First-principles data

When Zr2TaC2N (space group I4/mmm) is calculated with AM05, the N(E) within ~0.4 eV of E_F is 0.292 states/eV per atom.

We ran r2SCAN meta-GGA on FeNiAl2 (space group Fm-3m) and found that its N(E) within ~0.4 eV of E_F is 0.509 states/eV per atom, its spin polarization P close to the Fermi level is 15.28 % and its maximum local spin moment is 0.949 μ_B.

We ran revPBE on a two-dimensional (2D) nanosheet of Sb2Te3 (antimony tritelluride) and found that its valence band maximum below the vacuum level is 4.7 eV.

When a sulfur-for-selenium substitution (next to 1 Hf and 2 Ta) in a sheet of HfTaPtSe6 (sublattice concentration 1/18) is calculated with DFT-LDA (remark: doubtful), the N(E) within ~0.4 eV of E_F is 0.358 states/eV per atom.

We ran DFT-LDA on ordered GaSe0.625S0.375 (space group P3m1) (remark: doubtful: it includes the strain energy of another functional's geometry) and found that its ΔE_f is -0.6 eV per atom.

When a neutral niobium self-interstitial in ordered Ta1.5Nb0.5O5 (space group Pm) (calculated in a cell of 28 atoms) is calculated with r2SCAN meta-GGA, the maximum local spin moment is 0.132 μ_B.

When the Ge2Si5C (100) surface (space group I-4) (slab thickness = 10.5 Å) is calculated with DFT (PBEsol), the valence band maximum below the vacuum level is 4.9 eV.

When tetragonal yttrium orthophosphate is calculated with r2SCAN meta-GGA, the lattice parameter a is 6.891 angstrom and the unit-cell edge length c is 6.029 angstrom. Experiment gives it a = 6.88, c = 6.03 Å (xenotime, natural mineral).

When Na2TiWO6 (space group R3) is calculated with HSEsol, the computed energy gap is 3.4 eV.

When MnS2 (manganese disulphide) (space group Pa-3) is calculated with DFT (PBEsol), the N(E) within ~0.4 eV of E_F is 0.659 states/eV per atom, the spin polarization P close to the Fermi level is -94.87 % and the maximum local spin moment is 1.032 μ_B. In experiments on MnS2 (pyrite, Pa-3), the ordered moment is 5 μB (for Mn).

When a two-dimensional (2D) nanosheet of CuSnO2 (space group P4mm) (number of layers: 1) is calculated with SevenNet-0 (machine-learned potential) (remark: doubtful: it includes the strain energy of another functional's geometry), the ΔE_f is -0.9 eV per atom.

We ran MACE-MPA-0 (machine-learned potential) on Co2Ni2Cu (space group Immm) and found that its ΔE_f is 0.0 eV per atom.

When the GaBP2 (11-20) surface (space group P3m1) (slab thickness = 5.2 Å) is calculated with optB88-vdW (remark: doubtful: it includes the strain energy of another functional's geometry), the surface energy σ is 0.8 J m⁻².

When GdVO4 (space group I41/amd) is calculated with DFT (PBE), the V/N is 14 A^3/atom. Experiment gives it a volume of 13.86 Å³/atom (293 K, diffraction).

When the ordered Hf0.5Zr0.5N (110) surface (space group P4/mmm) (slab thickness = 6.8 Å) is calculated with DFT (PBE), the N(E) within ~0.2 eV of E_F is 0.377 states/eV per atom.

When ordered Sn2SbBr0.25Cl0.75 (space group R-3m) is calculated with DFT-LDA, the ΔE_f is -0.4 eV per atom.

When a silicon-for-nitrogen substitution (site 5 of 6) in GaAl5N6 (space group P3m1) (sublattice concentration 1/24) is calculated with SevenNet-0 (machine-learned potential), the substitutional energy is 6.6 eV.

We ran DFT (PBE) on Mg5Cd (space group C2/m) and found that its ΔE_f is 0.0 eV per atom.

When a (001) slab of TaAs2 (tantalum diarsenide) (space group C2/m) (slab thickness = 20.2 Å) is calculated with RPBE (remark: doubtful: it includes the strain energy of another functional's geometry), the surface energy σ is 1.6 J m⁻².

When YInAlN3 (space group P3m1) is calculated with r2SCAN meta-GGA, the computed largest energy gap near the Fermi level is 1.996 eV and the computed HOMO-LUMO gap is 1.996 eV.

When Co5NiCu2 (space group P2/m) is calculated with EAM (force field), the V/N is 11 A^3/atom.

When the Ta2VC3 (001) surface (space group Immm) (slab thickness = 13.8 Å) is calculated with DFT (PBEsol), the surface energy σ is 3.8 J m⁻².

We ran DFT-LDA on a sheet of 2H-WS2 (space group P63/mmc) (4 layers) and found that its electron affinity (EA) is 4.3 eV. As measured, WS2 (R3m) has an electron affinity of 3.62 eV (film, 1 layer, inverse photoemission with UPS).

We ran DFT-LDA on a neutral indium antisite on the zinc site in InScZnO4 (space group R3m) (49-site supercell, all Δμ = 0 relative to the elemental phases) (remark: doubtful: it includes the strain energy of another functional's geometry) and found that its E_form is 0.5 eV.

When a sheet of Bi2BrI2Cl3 is calculated with DFT (PBEsol) (remark: doubtful), the electron affinity (EA) is 4.3 eV.

When an indium-for-iridium substitution in a sheet of CoIrCl6 (sublattice concentration 1/4) is calculated with DFT (PBE), the computed largest energy gap near the Fermi level is 0.943 eV and the computed HOMO-LUMO gap is 0.943 eV.

We ran vdW-DF on a neutral magnesium monovacancy (site 2 of 9) in Mg17Tl6Al6 (space group C2) (29-site supercell, all Δμ = 0 relative to the elemental phases) (remark: doubtful: it includes the strain energy of another functional's geometry) and found that its E_form is -0.1 eV.

When a sheet of Bi4S3Te3 (space group C2/m) (1 layer) is calculated with PET-OMAD-S (machine-learned potential) (remark: doubtful: it includes the strain energy of another functional's geometry), the ΔE_f is -0.3 eV per atom.

When In2Al2AsSb3 (space group Pm) is calculated with DFT (PBE), the lattice parameter a is 8.982 angstrom, the lattice parameter b is 4.458 angstrom and the unit-cell edge length c is 12.54 angstrom.

When a neutral Ni vacancy in NiGaS2Br2 (space group Pmm2) (24-atom cell) is calculated with rVV10, the N(E) within ~0.4 eV of E_F is 0.554 states/eV per atom, the total spin moment m_s of the cell is 0.004 μ_B and the maximum local spin moment is 0.001 μ_B.

When the Y2Sc2InN5 (110) surface (space group I4/mmm) (slab thickness = 4.8 Å) is calculated with DFT (PBE), the mean distance to the closest neighbouring atom is 2.207 angstrom, the vertical distance between the film's topmost and bottommost nuclei is 2.458 angstrom and the shortest nearest-neighbor distance is 2.100 angstrom.

We ran DFT (PBEsol) on ordered InP0.5As0.5 (space group I-42d) and found that its V/N is 27 A^3/atom.